ZnInON [Pca21] by DFT-r2SCAN (remark: without LO-TO splitting) -> highest Γ-point phonon frequency 599 1/cm
monoclinic Hg2CdTe3 [Cc] by r2SCAN+rVV10 (remark: without LO-TO splitting) -> highest Γ-point phonon frequency 152 1/cm
triclinic BaRh2(P2O7)2 [P-1] by DFT-r2SCAN (remark: without LO-TO splitting) -> highest Γ-point phonon frequency 1216 1/cm
orthorhombic BaCdS2 [Pnma] by r2SCAN+rVV10 (remark: without LO-TO splitting) -> highest Γ-point phonon frequency 317 1/cm
Tb2TiO5 [Pnma] by DFT-r2SCAN (remark: without LO-TO splitting) -> highest Γ-point phonon frequency 860 1/cm
beta-MoB2 [R-3m] by DFT-r2SCAN (remark: without LO-TO splitting) -> highest Γ-point phonon frequency 912 1/cm
rhombohedral bismuth(III) sulfide [R-3m] by r2SCAN+rVV10 (remark: without LO-TO splitting) -> highest Γ-point phonon frequency 269 1/cm
SrScO(AsO4) [C2/c] by DFT-r2SCAN (remark: without LO-TO splitting) -> highest Γ-point phonon frequency 859 1/cm
tetragonal BaSbTe2F [P4/nmm] by r2SCAN+rVV10 (remark: has imaginary modes; without LO-TO splitting) -> highest Γ-point phonon frequency 274 1/cm
cubic Mg6Sb2PN [Fm-3m] by DFT-r2SCAN (remark: has imaginary modes; without LO-TO splitting) -> highest Γ-point phonon frequency 514 1/cm
trigonal CaPtGeO6 [P-31c] by DFT-r2SCAN (remark: without LO-TO splitting) -> highest Γ-point phonon frequency 685 1/cm
monoclinic Al4TiO8 [C2/m] by DFT-r2SCAN (remark: without LO-TO splitting) -> highest Γ-point phonon frequency 895 1/cm
rhombohedral CaFe2O(BO3)2 [R32] by r2SCAN+U (remark: without LO-TO splitting) -> highest Γ-point phonon frequency 1243 1/cm
monoclinic sodium hydrazinidoborane [P2_1/c] by DFT-r2SCAN (remark: without LO-TO splitting) -> highest Γ-point phonon frequency 3490 1/cm
orthorhombic BaYAgSe2S [Cmcm] by r2SCAN+rVV10 (remark: without LO-TO splitting) -> highest Γ-point phonon frequency 256 1/cm
hexagonal Ba2CrNbO6 [P6_3/mmc] by r2SCAN+U (remark: without LO-TO splitting) -> highest Γ-point phonon frequency 805 1/cm
monoclinic Lu2MoO6 [C2/c] by DFT-r2SCAN (remark: without LO-TO splitting) -> highest Γ-point phonon frequency 879 1/cm
Bi2(SO4)3 [C2/c] by DFT-r2SCAN (remark: has imaginary modes; without LO-TO splitting) -> highest Γ-point phonon frequency 1221 1/cm
monoclinic MnSc2Se4 [C2/m] by DFT-r2SCAN (remark: without LO-TO splitting) -> highest Γ-point phonon frequency 292 1/cm
Rh2O3(III)-type indium(III) oxide by DFT-r2SCAN (remark: without LO-TO splitting) -> highest Γ-point phonon frequency 617 1/cm [measured: In2O3 (cubic bixbyite, Ia-3): highest zone-centre phonon 636.2 cm⁻¹ (single crystal, 10 K, Raman spectroscopy)]
triclinic BaAuF6 [P-1] by DFT-r2SCAN (remark: without LO-TO splitting) -> highest Γ-point phonon frequency 573 1/cm
tetragonal KMgP [P4/nmm] by DFT-r2SCAN (remark: without LO-TO splitting) -> highest Γ-point phonon frequency 347 1/cm
rhombohedral FeTa3(PO4)6 [R3] by r2SCAN+U (remark: without LO-TO splitting) -> highest Γ-point phonon frequency 1299 1/cm
trigonal SrAg2Se2 [P-3m1] by r2SCAN+rVV10 (remark: without LO-TO splitting) -> highest Γ-point phonon frequency 169 1/cm